According to PBEsol, Mg6NiPtPd4 [I4/mmm, no. 139] has a volume of 15.2 Å3/atom.

According to AM05, Mo2IrRh [P4/mmm] has a volume of 14.3 Å3/atom.

According to TM, InCuSb2 [Cmmm, no. 65] has a volume of 23.8 Å3/atom.

At the OFR2 level, NbNi5 [F-43m] shows a volume of 11.5 Å3/atom.

According to SOGGA, TiCuZn [P4mm, no. 99] has a volume of 13.6 Å3/atom.

At the optB88-vdW level, RbPtO6Cl [P312, no. 149] (-0.5% axial strain in the [0001] direction) shows a volume of 15.0 Å3/atom.

According to vdW-DF3-opt2, Y3GaN [Pm-3m, no. 221] has a volume of 20.9 Å3/atom.

At the PBEsol level, barium molybdate(VI) [P21/m, no. 11] shows a volume of 16.9 Å3/atom. Measurements on BaMoO4 (I41/a) find a volume of 16.67 Å³/atom (298 K, diffraction).

At the rVV10 level, HfNb2S6 [P-31m, no. 162] shows a volume of 20.7 Å3/atom.

According to r2SCAN, InMoO4F [C2/m, no. 12] (+1.5% axial strain in the [001] direction) has a volume of 17.2 Å3/atom.

According to BLYP, Mg5VO6 [C2/m, no. 12] has a volume of 9.9 Å3/atom.

At the PBEsol level, diruthenium trioxide [R-3c, no. 167] shows a volume of 10.3 Å3/atom.

At the LDA level, ordered In0.5Al0.5P0.5As0.5 [Pmm2, no. 25] (-0.75% axial strain in the [001] direction) shows a volume of 23.5 Å3/atom.

According to LDA, Pd3Hg [I4/mmm, no. 139] has a volume of 15.4 Å3/atom.

According to TPSS, Mg3BeP2O [P4/mmm, no. 123] has a volume of 17.3 Å3/atom.

According to GFN1-xTB (tight binding), Ga7P3As2Sb2 [R3m, no. 160] has a volume of 24.7 Å3/atom.